| Formula | Symmetry | Case | Method | Remark | Result | measured |
|---|---|---|---|---|---|---|
| BaTlO6I | P312, #149 | - | PBEsol | - | theoretical minimum direct energy gap 1.762 eV | - |
| SrMg3Ag2 | P6/mmm | - | PET-OMat-S (machine-learned potential) | - | formation energy from the elements -0.23 eV per atom | - |
| CdZn4S3Te2 | R3m | +0.75% biaxial strain in the (11-20) plane | PBEsol | without LO-TO splitting | highest phonon wavenumber at q = 0 (without LO–TO splitting) 325 cm-1 | - |
| Y3Au2 | Cmmm, #65 | - | PET-OMAD-S (machine-learned potential) | - | V/N 25.5 Å³ per atom | Y3Au2 (P4/mbm): volume = 25.38 Å³/atom (293 K, diffraction) |
| RbCo2P2 | I4/mmm, #139 | at the lattice parameters of CsCo2P2 | r2SCAN | - | density of states within about 0.2 eV of the Fermi energy 0.482 states/eV per atom | - |
| CaFeCoP2 | I-4m2, #119 | - | HSE06 | - | V/N 13.6 Å³ per atom | - |
| Cs2ThCl4I2 | C2/m | - | r2SCAN | - | V/N 40.1 Å³ per atom | - |
| ZnSnF6 | Fm-3m, #225 | - | MS1 | doubtful | harmonic mean of the directional hole effective masses 1.213 m_e | - |
| Sr2HfAlO6 | Fm-3m | - | PBEsol | - | V/N 12.3 Å³ per atom | - |
| Sr2CaGeO | P4/mmm, #123 | - | r2SCAN | - | V/N 24.1 Å³ per atom | - |
| Au3Cu | P63/mmc | - | r2SCAN | - | V/N 16.1 Å³ per atom | Au3Cu (Pm-3m): volume = 15.76 Å³/atom (diffraction) |
| CsCl-type YAu | - | - | PBEsol | - | lattice parameter along the a axis 3.548 Å; mass per unit volume 10.63 g/cc; average nearest-neighbor distance ⟨d_NN⟩ 3.073 Å; average distance d_avg from Au to the 8 nearest atoms 3.073 Å | a = 3.559 Å (CsCl type, 298 K) |
| IrRu2 | Immm, #71 | - | PBEsol | - | density of states within about 0.2 eV of the Fermi energy 0.929 states/eV per atom; average Fermi velocity 5.832 10⁵ m/s; ħω_p (directional average) 9.476 eV; product of resistivity and electron mean free path, averaged over directions 4.188 10⁻¹⁶ Ω m² | - |
| CeAgO | P4/nmm, #129 | - | HSE06 | - | density of states within about 0.2 eV of the Fermi energy 0.163 states/eV per atom; spin polarization near E_F 42.07 %; largest local spin magnetic moment μ_spin 0.906 Bohr magnetons | - |
| NaSrZnAs | Imm2, #44 | - | r²SCAN+D4 | - | V/N 24.9 Å³ per atom | - |
| In2Au4AsBi | I4/mmm | - | r2SCAN | - | theoretical electronic band gap 0.00 eV | - |